## AlB2-type yttrium diboride
r2SCAN results
volume: 12.1 Å^3/atom
experimental value: volume = 11.98 Å³/atom (diffraction)

## NbW3 [Pm-3m]
PBE results
volume: 17.0 Å^3/atom

## sodium zinc antimonide (NaZnSb) [P4/nmm]
PBEsol results
volume: 23.8 Å^3/atom
experimental value: volume = 24.61 Å³/atom (diffraction)

## TiMoN [I-4m2]
r2SCAN results
E_form: -0.91 eV/atom